How well do first-principles methods describe CeCd3P3 (P63/mmc)?

Band gap. Measurements give 0.75 eV (hexagonal ScAl3C3-type, powder, diffuse reflectance). Calculations give 1.15 eV with HSE06 hybrid DFT and 0.83 eV with r2SCAN meta-GGA.